DFT results

According to GGA-PBE, orthorhombic Al1 B3 P3 Sb1 (Amm2) has a calculated band gap of 0.00 eV.
As measured, CoSe (NiAs type, P63/mmc) at ambient pressure has a = 3.629, c = 5.301 Å. As measured, CoSe (P63/mmc) at ambient pressure has a density of 7.65 g/cm³ (288 to 298 K). According to GGA-PBEsol, hexagonal cobalt(II) selenide (CoSe) (P63/mmc) (at 4 GPa) has a cell parameter a of 3.522 Å, a unit-cell parameter c of 5.065 Å, a calculated density of 8.418 g/cm³, an average nearest-neighbor distance ⟨dNN⟩ of 2.395 Å, a shortest center-to-vertex distance in the Se coordination polyhedron of 2.395 Å and a largest Se–ligand distance in the first coordination shell of 2.395 Å.
According to GGA-PBEsol, A15 Nb3Rh (-1.6% biaxial strain in the (001) plane) has a calculated density of 9.743 g/cm³, an average nearest-neighbor distance ⟨dNN⟩ of 2.601 Å, a shortest center-to-vertex distance in the Nb coordination polyhedron of 2.508 Å, a largest Nb–ligand distance in the first coordination shell of 3.132 Å and a strain perpendicular to the (001) plane of 0.978 %.
At the GGA-PBE level, tetragonal O9 Pb2 Sr1 Zr3 (P4/mmm) (on the lattice of Ba2SrZr3O9) shows an average nearest-neighbor distance ⟨dNN⟩ of 2.274 Å and a ⟨d⟩ from the Pb site to its 12 NNs of 2.989 Å.
At the PET-OMAD-S (machine-learned potential) level, W3GeSi5 (Cm) shows a frequency of the lowest Γ-point optical mode (negative values denote imaginary frequencies) of 117.8 cm^-1.
At the GGA-PBEsol level, orthorhombic C3 Cr1 Ta2 (Immm) (-1% biaxial strain in the (001) plane) shows a net spin moment of 0.34 μB per atom.
According to GGA-PBEsol, orthorhombic Nb1 Si4 Zr1 (F222) has a calculated band gap of 0.00 eV.
At the GGA-PBEsol level, orthorhombic Ag1 H2 K1 O2 (Pma2) shows a ΔHf of -0.93 eV atom⁻¹.
According to r²SCAN, cubic Ga3 Ti1 (Pm-3m) has a near-Fermi-level density of states (DOS, window half-width ≈ 0.2 eV) of 0.516 states/eV per atom.
According to PBE+D3(BJ), AlBP2 (P-3m1) (at 4 GPa) has a near-Fermi-level density of states (DOS, window half-width ≈ 0.2 eV) of 0.286 states/eV per atom.
At the GGA-PBE level, trigonal C2 Hf1 Si1 (P3m1) shows a mh* (harmonic average over directions) of 1.078 m0.
At the PBE+D3(BJ) level, tetragonal Al1 I2 Ti5 (I4/mmm) (-3% uniaxial strain along [001]) (remark: doubtful: the average over energy may be far from the value at the Fermi level itself, and can even change the other way) shows a near-Fermi-level density of states (DOS, window half-width ≈ 0.2 eV) of 1.026 states/eV per atom.
According to GGA-PBE, NaBiZr2O6 (P4/mmm) (remark: doubtful: it includes the strain energy of another functional's geometry) has a ΔHf of -2.47 eV atom⁻¹.
Experiment gives MgO (Fm-3m) a band gap of 7.7 eV (approximate). According to GW (G₀W₀@PBEsol), magnesium oxide (MgO) has a calculated band gap of 7.23 eV.
As measured, unstrained AlN (P63mc) has a volume of 10.43 Å³/atom (diffraction). At the GGA-PBE level, 3C-aluminum nitride (-1.6% biaxial strain in the (001) plane) shows a volume of 10.5 Å3/atom.
According to WC, an isolated sheet of S2 Se2 Sn1 Zr1 (+1.2% biaxial strain in its plane) has a near-Fermi-level density of states (DOS, window half-width ≈ 0.2 eV) of 0.170 states/eV per atom.